Computed values

ZrSiSe4 [I41/amd] was studied in HSE06 hybrid DFT, where its elastic tensor component C33 equals 203.1 GPa, its elastic tensor component C44 equals 37.85 GPa, its Voigt-Reuss-Hill Poisson ratio ν_VRH equals 0.291, its polycrystalline longitudinal elastic wave velocity vl equals 4.947 km s⁻¹, its transverse elastic wave velocity in the polycrystal equals 2.684 km s⁻¹ and its Debye temperature from elastic constants equals 306.0 K.
C7H3ClN2O2 [P-1, No. 2] (under 4.5 GPa) was studied in evGW0@r²SCAN, where its calculated electronic band gap equals 5.29 eV.
Within revTPSS, Ga4Al3Sb3As4 [Imm2, No. 44] is found to have an average electron effective mass of 0.06 m_0.
Sr4Ti4O11 [Amm2, No. 38] was studied in r2SCAN meta-GGA, where its total magnetic moment per atom equals 0.10 Bohr magnetons per atom.
Within HSE06 hybrid DFT, Ag2CuF4 [Cmce, No. 64] ((001) in-plane biaxial strain of +0.5%) is found to have a maximum spin magnetic moment on a single atom of 0.768 Bohr magnetons.
Within HSE06 hybrid DFT, Ru3Pt [Imm2] is found to have an E_f of 0.08 eV per atom.
Within DFT (PBEsol), Zn3Pb5S8 [Pm, No. 6] is found to have an average electron effective mass of 0.37 m_0.
Within r2SCAN meta-GGA, lithium orthotantalate (Li3TaO4) [I-43m, No. 217] (remark: doubtful: the cell isn't fully relaxed) is found to have an atomic volume of 9.3 Å3/atom. Measurements on Li3TaO4 (C2/c) find a volume of 9.39 Å³/atom (diffraction).
WTi2Si2C5 [R3m, No. 160] was studied in DFT (PBEsol), where its atomic volume equals 11.8 Å3/atom.
Within WC, Ni2CuSn [Fm-3m, No. 225] is found to have a near-Fermi-level density of states (DOS, window half-width ≈ 0.2 eV) of 0.543 states/eV per atom and a Fermi-surface average of vF of 6.192 10⁵ m/s.
Hf4NbFe5 [P4/mmm] (spins alternating (110) planes) was studied in DFT (PBEsol), where its atomic volume equals 14.6 Å3/atom.
Ti2Ir2In [P4/mbm] was studied in SCAN (remark: doubtful: it includes the strain energy of another functional's geometry), where its E_f equals -0.82 eV per atom.
GaBr2I [C2/m, No. 12] (in the unit cell of ScBr2I) was studied in DFT-LDA, where its average electron effective mass equals 0.35 m_0.
Within BLYP, La2Ir3NiP4 [P-4m2, No. 115] is found to have a near-Fermi-level density of states (DOS, window half-width ≈ 0.2 eV) of 0.599 states/eV per atom.
WSn3S2Se6 [P3m1, No. 156] was studied in HSE06 hybrid DFT, where its near-Fermi-level density of states (DOS, window half-width ≈ 0.4 eV) equals 0.116 states/eV per atom.
Within r2SCAN meta-GGA, PbCu2O3 [Cmmm, No. 65] is found to have an E_f of -0.78 eV per atom.
Within MS-B86bl, CrRh4 [I4/m] (-3% biaxial strain in the (001) plane, other dimensions held) is found to have a near-Fermi-level density of states (DOS, window half-width ≈ 0.2 eV) of 0.857 states/eV per atom, a near-EF spin polarization of 26.28 % and a maximum spin magnetic moment on a single atom of 2.274 Bohr magnetons.
Within DFT (PBEsol), RePd6Au2 [C2/m, No. 12] ((010) in-plane biaxial strain of +1%) is found to have an atomic volume of 15.0 Å3/atom.
Sc4RhAu2Ga [R-3m, No. 166] was studied in HSE06 hybrid DFT, where its near-Fermi-level density of states (DOS, window half-width ≈ 0.2 eV) equals 0.488 states/eV per atom, its Voigt–Reuss–Hill shear modulus equals 41.90 GPa, its VRH Young's modulus equals 111.7 GPa, its elastic tensor component C11 equals 170.8 GPa, its elastic tensor component C12 equals 91.51 GPa and its elastic tensor component C13 equals 70.31 GPa.
CrGaB2O6 [R-3, No. 148] was studied in DFT (PBEsol) (remark: doubtful), where its hole eff. mass (directional harmonic avg.) equals 3.911 m_0.
Within DFT (PBEsol), Hf4GaS8 [F-43m, No. 216] is found to have an E_f of -1.44 eV per atom.
Within HSE06+D3, C16H12N8S2 [P-1, No. 2] is found to have a unit cell dimension a of 5.439 angstrom, a cell length b of 7.800 angstrom, a c lattice constant of 9.751 angstrom, a volumetric mass density of 1.583 g/cm³ and a mean nearest-neighbour distance of 1.186 angstrom.
Co2Rh3Pt2 [C2/m, No. 12] was studied in PET-OMat-S (machine-learned potential), where its E_f equals -0.02 eV per atom.
NdZnAl [P-62m, No. 189] was studied in PET-OMat-S (machine-learned potential), where its wavenumber of the lowest-lying optical phonon at the Brillouin zone centre (negative if imaginary) equals 76.92 1/cm.
Within DFT (PBEsol), B2 TiRu [Pm-3m, No. 221] is found to have an atomic volume of 14.1 Å3/atom. In experiments on it, the volume is 14.47 Å³/atom (diffraction).
BeMnO2 [I-42d] was studied in PBEsol+U (remark: not the ground state), where its atomic volume equals 9.8 Å3/atom.
Within r2SCAN meta-GGA, LaCuAg3Si2 [Amm2, No. 38] is found to have a unit cell dimension a of 4.202 angstrom, a cell length b of 4.316 angstrom, a c lattice constant of 14.08 angstrom, a volumetric mass density of 7.572 g/cm³, a mean nearest-neighbour distance of 2.591 angstrom and a shortest Ag–neighbor distance in the first coordination shell of 2.525 angstrom.
cubic potassium hexachlorostannate was studied in DFT (PBEsol), where its incompressibility equals 15 GPa. In the lab, K2SnCl6 (Fm-3m) shows a bulk modulus of 14.3 GPa.
Within SG4, Zr5Si4 [R-3m, No. 166] ((0001) plane strained biaxially by +2.25%, remaining dimensions unchanged) is found to have a near-Fermi-level density of states (DOS, window half-width ≈ 0.2 eV) of 0.375 states/eV per atom and a mean in-plane stress (negative in compression) of 5.194 GPa.
epsilon1-Cu3Ge [Pmmn] (+1% uniaxial strain along [100]) was studied in DFT (PBEsol), where its near-Fermi-level density of states (DOS, window half-width ≈ 0.2 eV) equals 0.272 states/eV per atom, its energy difference ΔE with respect to the unstrained lattice equals 0.522 meV per atom and its applied uniaxial stress (σ > 0 for tension) equals 1.469 GPa.
Zn2Ti2SnO8 [C2/m, No. 12] was studied in r2SCAN meta-GGA, where its average electron effective mass equals 1.16 m_0.
Pt2Pd3Cu [P4/mmm] (+1.6% uniaxial strain along [100], other dimensions held) was studied in DFT (PBEsol), where its near-Fermi-level density of states (DOS, window half-width ≈ 0.2 eV) equals 1.540 states/eV per atom, its energy difference ΔE with respect to the unstrained lattice equals 3.692 meV per atom and its applied uniaxial stress (σ > 0 for tension) equals 4.974 GPa.